First-principles data

orthorhombic VCrB$_2$ [Amm2], 2.5 GPa | r2SCAN | atomic volume 9 Å3/atom
ScIn2AlN4 [R-3m] | PBEsol | atomic volume 11 Å3/atom
monoclinic Li$_2$SrSnTe$_3$Se [Cm] | LDA | atomic volume 28 Å3/atom
tetragonal Ca$_4$La$_2$AlInO$_2$ [I4/mmm] | MACE-MPA-0 (machine-learned potential) | atomic volume 24 Å3/atom
tetragonal Cu$_4$Sn [I4/m], -1.6% (001) biaxial strain | optB88-vdW | atomic volume 14 Å3/atom
orthorhombic PdZn$_3$ [Cmcm] | r2SCAN | atomic volume 14 Å3/atom
tetragonal Au$_2$NiIn [I4/mmm] | PBEsol | atomic volume 16 Å3/atom
rhombohedral Y$_2$GeBr$_2$ [R$\bar{3}$m] | r²SCAN+D3(BJ) | atomic volume 29 Å3/atom
C54 titanium digermanide, -1% (100) biaxial strain | PBEsol | atomic volume 15 Å3/atom [lab value: unstrained TiGe2 (Fddd): volume 15.97 Å³/atom (diffraction)]
trigonal SrAg$_2$Se$_2$ [P$\bar{3}$m1] | vdW-DF3-opt1 | atomic volume 24 Å3/atom
orthorhombic LaYPdGa [Amm2] | MACE-MPA-0 (machine-learned potential) (remark: doubtful: it relaxed to a cell whose proportions differ from the given one's by over 8%) | atomic volume 25 Å3/atom
tetragonal La$_4$SnSe$_2$S [I4/mmm] | rev-vdW-DF2 | atomic volume 30 Å3/atom
MgCd3SeTe3 [P3m1], -0.75% uniaxial strain along [11-20] | PET-MAD-S 1.6 (machine-learned potential) | atomic volume 33 Å3/atom
ZrTi3C4 [Pmmm] | HSE06 | atomic volume 11 Å3/atom
Bi3Tl3Se2STe3 [Cm] | sX-LDA | atomic volume 31 Å3/atom
tetragonal Ti$_4$NbV$_3$Si$_4$ [I$\bar{4}$2m] | PBEsol | atomic volume 15 Å3/atom
orthorhombic Sr$_2$CuPdCl$_8$ [Fmmm] | PET-OMat-S+D3(BJ) (machine-learned potential) (remark: not the ground state) | atomic volume 25 Å3/atom
monoclinic In$_2$Ga$_2$SSe$_3$ [Pm] | rVV10 | atomic volume 27 Å3/atom
tetragonal Hf$_2$NbSb [P4/mmm] | rVV10 | atomic volume 21 Å3/atom
orthorhombic dicalcium stannate [Imma] | PBEsol | atomic volume 15 Å3/atom [lab value: Ca2SnO4 (Pbam): volume 13.02 Å³/atom (diffraction)]
trigonal Rh$_2$In$_3$ [P$\bar{3}$m1], 8 GPa | HSE03 | atomic volume 18 Å3/atom
tetragonal Pd$_3$Au [I4/mmm], 8 GPa | HSE06 | atomic volume 15 Å3/atom
monoclinic Be$_2$Si$_2$Bi$_3$Sb [C2] | LDA | atomic volume 25 Å3/atom
tetragonal La$_2$MnZnN [P4/mmm] | PET-OMat-S (machine-learned potential) | atomic volume 20 Å3/atom